DFT results

We ran DFT-PBEsol on hexagonal tungsten monocarbide (-4.5% biaxial strain parallel to (0001)) and found that its lattice constant a is 2.771 Å, its lattice constant c is 2.885 Å, its density is 16.95 g/cm³, its mean distance to the nearest neighbour is 2.154 Å, its shortest distance from W to its first shell of neighbours is 2.154 Å and its longest distance from W to its first shell of neighbours is 2.154 Å. Experiment gives unstrained WC (P-6m2) a density of 15.6 g/cm³ (298 K). Experiment gives unstrained WC (hexagonal WC, P-6m2) a = 2.906, c = 2.837 Å (ceramic, X-ray diffraction). We ran DFT-PBE on Sn2ZnCdO6 [R3, No. 146] (46% unlike-species pairs, R3 ordering) and found that its lattice constant a is 5.478 Å, its lattice constant c is 14.70 Å, its density is 6.666 g/cm³ and its mean distance to the nearest neighbour is 2.088 Å. When MgSiO3 [Cm] (at 2.5 GPa) is calculated with DFT-r2SCAN, the lattice constant a is 11.99 Å, the lattice constant b is 2.796 Å, the lattice constant c is 5.951 Å, the density is 3.465 g/cm³, the mean distance to the nearest neighbour is 1.733 Å and the shortest distance from Si to its first shell of neighbours is 1.608 Å. Experimentally, MgSiO3 (enstatite, orthorhombic, Pbca) at ambient pressure has a density of 3.2 g/cm³. We ran DFT-r2SCAN on CSi3 [P3m1] (+2.4% biaxial strain in the (0001) plane) and found that its lattice constant a is 3.499 Å, its lattice constant c is 11.58 Å, its density is 2.604 g/cm³, its mean distance to the nearest neighbour is 2.058 Å, its shortest distance from C to its first shell of neighbours is 1.901 Å and its longest distance from C to its first shell of neighbours is 2.098 Å. We ran DFT-PBEsol on rutile SnO2 [P42/mnm] (+2% uniaxial strain along [001]) and found that its lattice constant a is 4.739 Å, its lattice constant c is 3.281 Å, its density is 6.794 g/cm³, its mean distance to the nearest neighbour is 2.057 Å, its shortest distance from Sn to its first shell of neighbours is 2.057 Å and its longest distance from Sn to its first shell of neighbours is 2.089 Å. As measured, unstrained SnO2 (tetragonal, P42/mnm) has a = 4.738, c = 3.187 Å and a density of 7 g/cm³. We ran DFT (LDA) on NbTaCN [R3m, No. 160] and found that its lattice constant a is 3.111 Å, its lattice constant c is 15.29 Å, its density is 11.65 g/cm³, its mean distance to the nearest neighbour is 2.171 Å, its shortest distance from Ta to its first shell of neighbours is 2.147 Å and its longest distance from Ta to its first shell of neighbours is 2.231 Å. We ran DFT-PBEsol on SnPbS2 [Cm, No. 8] and found that its lattice constant a is 21.39 Å, its lattice constant b is 4.117 Å, its lattice constant c is 7.134 Å, its density is 6.561 g/cm³, its mean distance to the nearest neighbour is 2.881 Å and its β of the conventional cell is 109.5 °. When SnPbS2 (teallite, GeS type, Pnma) is measured, the density is 6.501 g/cm³ (298 K, X-ray diffraction). When PdCs2I6 [I4/mmm, No. 139] is calculated with DFT-r2SCAN, the lattice constant a is 9.123 Å, the lattice constant c is 9.218 Å, the density is 4.908 g/cm³ and the mean distance to the nearest neighbour is 2.999 Å. As measured, it has a = 8.987, c = 9.24 Å (single crystal, single-crystal X-ray diffraction). When ordered Al0.5In0.5 [P4/mmm, No. 123] is calculated with DFT-PBE, the lattice constant a is 3.262 Å, the lattice constant c is 4.169 Å, the density is 5.307 g/cm³ and the mean distance to the nearest neighbour is 3.109 Å. We ran DFT-PBEsol on SnPbSSe [R3m, No. 160] (at a pressure of 3 GPa) and found that its lattice constant a is 4.124 Å, its lattice constant c is 20.19 Å, its density is 7.320 g/cm³, its mean distance to the nearest neighbour is 2.878 Å, its shortest distance from Sn to its first shell of neighbours is 2.836 Å and its longest distance from Sn to its first shell of neighbours is 2.923 Å. We ran DFT-PBEsol on ordered In0.125Al0.875N [P4/mmm, No. 123] and found that its lattice constant a is 2.941 Å, its lattice constant c is 16.57 Å, its density is 4.817 g/cm³, its mean distance to the nearest neighbour is 1.996 Å, its shortest distance from In to its first shell of neighbours is 2.080 Å and its longest distance from In to its first shell of neighbours is 2.334 Å. When FeCoB [Pbcm] (+1.5% uniaxial strain along [001]) is calculated with DFT-PBE, the lattice constant a is 5.003 Å, the lattice constant b is 5.010 Å, the lattice constant c is 4.267 Å, the density is 7.799 g/cm³, the mean distance to the nearest neighbour is 2.138 Å and the shortest distance from B to its first shell of neighbours is 2.121 Å. When SnGaFe6 [P-6m2, No. 187] (ferromagnetic) is calculated with DFT-PBEsol, the lattice constant a is 5.240 Å, the lattice constant c is 4.204 Å, the density is 8.697 g/cm³ and the mean distance to the nearest neighbour is 2.503 Å. We ran DFT-PBE on AlInCu2S4 [I-4, No. 82] (-1% biaxial strain parallel to (001)) and found that its lattice constant a is 5.399 Å, its lattice constant c is 11.03 Å, its density is 4.101 g/cm³, its mean distance to the nearest neighbour is 2.322 Å, its shortest distance from Cu to its first shell of neighbours is 2.318 Å and its longest distance from Cu to its first shell of neighbours is 2.331 Å. We ran rev-vdW-DF2 on MoTiTe4 [P-3m1, No. 164] (-2% biaxial strain parallel to (0001)) and found that its lattice constant a is 3.550 Å, its lattice constant c is 28.11 Å, its density is 7.082 g/cm³, its mean distance to the nearest neighbour is 2.746 Å, its shortest distance from Mo to its first shell of neighbours is 2.734 Å and its longest distance from Mo to its first shell of neighbours is 2.734 Å. When BaCaCr2O6 [P4/mmm] (spins alternating (001) planes) is calculated with DFT-PBEsol, the lattice constant a is 3.807 Å, the lattice constant c is 7.618 Å, the density is 5.676 g/cm³ and the mean distance to the nearest neighbour is 2.040 Å. We ran DFT-PBE on AlInPAs [Pmm2, No. 25] and found that its lattice constant a is 4.105 Å, its lattice constant b is 4.134 Å, its lattice constant c is 5.842 Å, its density is 4.149 g/cm³, its mean distance to the nearest neighbour is 2.476 Å and its shortest distance from As to its first shell of neighbours is 2.485 Å. We ran DFT-PBEsol on PdPtGeSi [Pm, No. 6] (+3% biaxial strain parallel to (010)) and found that its lattice constant a is 5.846 Å, its lattice constant b is 3.409 Å, its lattice constant c is 6.252 Å, its density is 10.72 g/cm³, its mean distance to the nearest neighbour is 2.480 Å and its shortest distance from Pd to its first shell of neighbours is 2.450 Å. When La2PbSnO6 [R-3] (+2% biaxial strain in the (0001) plane) is calculated with DFT-PBEsol, the lattice constant a is 6.276 Å, the lattice constant c is 14.35 Å, the density is 7.124 g/cm³, the mean distance to the nearest neighbour is 2.203 Å, the shortest distance from Sn to its first shell of neighbours is 2.101 Å and the longest distance from Sn to its first shell of neighbours is 2.101 Å. We ran r²SCAN+D3(BJ) on α-BeCl2 [Ibam] (+4.5% uniaxial strain along [001]) and found that its lattice constant a is 5.178 Å, its lattice constant b is 9.490 Å, its lattice constant c is 5.435 Å, its density is 1.987 g/cm³, its mean distance to the nearest neighbour is 2.044 Å and its shortest distance from Be to its first shell of neighbours is 2.044 Å. As measured, BeCl2 (Ibam) has a = 5.285, b = 9.807, c = 5.227 Å (diffraction, on the paper's own axes). As measured, unstrained BeCl2 (orthorhombic, Ibam) has a density of 1.9 g/cm³ (298 K). When Nd3NiGaS7 [P63] is calculated with DFT-PBE, the lattice constant a is 9.864 Å and the lattice constant c is 6.241 Å. Measurements on Nd3NiGaS7 (P63) find a = 9.809 Å (powder XRD). When α-mercury(II) iodide [P42/nmc, No. 137] (+1.2% biaxial strain parallel to (001)) is calculated with PBE+D3(BJ), the lattice constant a is 4.464 Å, the lattice constant c is 12.13 Å, the density is 6.243 g/cm³, the mean distance to the nearest neighbour is 2.839 Å, the shortest distance from I to its first shell of neighbours is 2.839 Å and the longest distance from I to its first shell of neighbours is 2.839 Å. When unstrained HgI2 (P42/nmc) is measured, the density is 6360 kg/m³ (298 K). When unstrained HgI2 (tetragonal, P42/nmc) is measured, a = 4.37 Å. We ran DFT-PBE on Cu6AgCo [P4/mmm, No. 123] (-1% biaxial strain parallel to (001)) and found that its lattice constant a is 3.667 Å, its lattice constant c is 7.412 Å, its density is 9.129 g/cm³, its mean distance to the nearest neighbour is 2.547 Å, its shortest distance from Ag to its first shell of neighbours is 2.593 Å and its longest distance from Ag to its first shell of neighbours is 2.685 Å. We ran DFT-PBE on NbZrSr2O6 [P4/mmm, No. 123] and found that its lattice constant a is 4.117 Å, its lattice constant c is 8.249 Å, its density is 5.409 g/cm³ and its mean distance to the nearest neighbour is 2.215 Å. We ran DFT-PBEsol on LaAs2AlO6 [R3, No. 146] (at a pressure of 7.5 GPa) and found that its lattice constant a is 5.621 Å, its lattice constant c is 13.14 Å, its density is 5.705 g/cm³ and its mean distance to the nearest neighbour is 1.917 Å. We ran DFT-PBEsol on MoP [P63/mmc] (+3% biaxial strain in the (0001) plane) and found that its lattice constant a is 3.290 Å, its lattice constant c is 6.274 Å, its density is 7.167 g/cm³, its mean distance to the nearest neighbour is 2.463 Å, its shortest distance from Mo to its first shell of neighbours is 2.463 Å and its longest distance from Mo to its first shell of neighbours is 2.463 Å. Measurements on unstrained MoP (P-6m2) find a density of 7.271 g/cm³ (X-ray). When SnGe2SiO8 [C2] (-1.5% biaxial strain in the (100) plane) is calculated with DFT-PBEsol, the lattice constant a is 7.100 Å, the lattice constant b is 6.908 Å, the lattice constant c is 7.309 Å, the density is 3.892 g/cm³, the mean distance to the nearest neighbour is 1.719 Å and the shortest distance from Ge to its first shell of neighbours is 1.744 Å. We ran DFT-PBEsol on Cd3SeTe2 [Imm2, No. 44] and found that its lattice constant a is 4.503 Å, its lattice constant b is 13.50 Å, its lattice constant c is 6.341 Å, its density is 5.786 g/cm³, its mean distance to the nearest neighbour is 2.698 Å and its shortest distance from Se to its first shell of neighbours is 2.641 Å. We ran PBE+U on VLi5F8 [Cmmm, No. 65] and found that its lattice constant a is 5.768 Å, its lattice constant b is 8.582 Å and its lattice constant c is 5.933 Å. We ran DFT-PBE on Mo2Nb3CN4 [Amm2, No. 38] (-1.5% biaxial strain parallel to (001)) and found that its lattice constant a is 2.812 Å, its lattice constant b is 2.895 Å, its lattice constant c is 25.63 Å, its density is 8.574 g/cm³, its mean distance to the nearest neighbour is 2.190 Å and its shortest distance from Mo to its first shell of neighbours is 2.179 Å. When PdCoFe2 [P4/mmm, No. 123] is calculated with DFT-PBEsol, the lattice constant a is 2.702 Å, the lattice constant c is 6.689 Å, the density is 9.422 g/cm³, the mean distance to the nearest neighbour is 2.486 Å, the shortest distance from Co to its first shell of neighbours is 2.431 Å and the longest distance from Co to its first shell of neighbours is 2.702 Å. When WNbO4 [I-4m2, No. 119] (+1.6% biaxial strain parallel to (001)) is calculated with DFT-r2SCAN, the lattice constant a is 4.050 Å, the lattice constant c is 8.485 Å, the density is 8.131 g/cm³, the mean distance to the nearest neighbour is 2.025 Å, the shortest distance from Nb to its first shell of neighbours is 2.025 Å and the longest distance from Nb to its first shell of neighbours is 2.137 Å.